DFT results

niobium tungsten molybdenum sulfide (NbW$_2$MoS$_8$) (No. 8), phosphorus on the sulfur site (site 6 of 8), with 6.25% phosphorus by DFT-PBE -> DOS within ~0.4 eV of E$_F$ 0.329 states/eV per atom
PdPtSi2 (Pmn21), (100) surface, 3.6 Å film by DFT-PBE -> average distance from each atom to its closest neighbor 2.433 Å, film thickness measured between the outermost atomic centers 2.578 Å, shortest nearest-neighbor distance 2.433 Å
antifluorite Li$_2$Te (No. 225), (110)-oriented surface, 11.5 Å slab by HSE06@PBE -> computed minimum direct band gap 3.414 eV
Pd (No. 225), (111)-oriented surface, 11.4 Å slab by EAM (force field) -> γ$_{surf}$ 1.22 J/m^2 [measured: Pd (fcc, Fm-3m): mean surface energy 2.1 J/m²]
Mg$_3$Ag$_4$In intermetallic (No. 166), gold on the silver site (14-fold site), 1-in-16 replacement by DFT-PBEsol -> DOS within ~0.4 eV of E$_F$ 0.262 states/eV per atom
Li2TaNbO6 (R-3) by DFT-PBEsol (remark: without LO-TO splitting) -> highest optical phonon frequency at Γ 888 1/cm
AuAg$_3$ intermetallic (No. 12), (001)-oriented surface, 4.9 Å slab by DFT (LDA) -> E$_{vac}$ − E$_F$ 5.17 eV
alpha-MgCl$_2$ (No. 166), two-dimensional (2D) nanosheet, 2L by r²SCAN+D4 -> computed band gap 6.83 eV [measured: bulk MgCl2 (R-3m): band gap 9.2 eV]
Ti$_2$SiGe (No. 10), gallium on the germanium site, at a (001) biaxial strain of +1.5% (ordered structure's axes), site fraction 1/6 by DFT-PBEsol -> DOS within ~0.4 eV of E$_F$ 0.627 states/eV per atom
magnesium zinc oxide (Mg$_3$ZnO$_4$) (No. 11) by vdW-DF-C09 -> computed widest band gap in the vicinity of the Fermi level 3.172 eV, computed HOMO-LUMO energy gap ΔE$_{HL}$ 3.172 eV
α-quartz SiO$_2$ (No. 154), (0001)-oriented surface, 12.7 Å slab by DFT-PBEsol -> CBM depth below vacuum 4.63 eV [measured: SiO2 (phase not stated): electron affinity 0.9 eV]
TaW intermetallic (No. 65), (100)-oriented surface, 4.9 Å slab by SevenNet-0 (machine-learned potential) -> γ$_{surf}$ 3.45 J/m^2
hübnerite (MnWO4), (001)-oriented surface, film 10.0 angstroms in thickness by DFT-r2SCAN -> net magnetization 0.83 μB per atom
zirconium titanium carbide (ZrTiC$_2$) (No. 166), (11$\bar{2}$0)-oriented surface, 4.8 Å slab by DFT-PBEsol -> DOS within ~0.2 eV of E$_F$ 0.515 states/eV per atom
lithium manganese arsenide (LiMnAs) (No. 129) by DFT (LDA) -> DOS within ~0.4 eV of E$_F$ 0.252 states/eV per atom, largest on-site spin moment 3.495 μB [measured: ordered moment 3.72 μB (for Mn, at 1.6 K, by neutron diffraction, on a powder)]
sodium lithium indium antimonide (Na$_2$Li$_4$InSb) (No. 166) by DFT-PBE -> DOS within ~0.2 eV of E$_F$ 0.324 states/eV per atom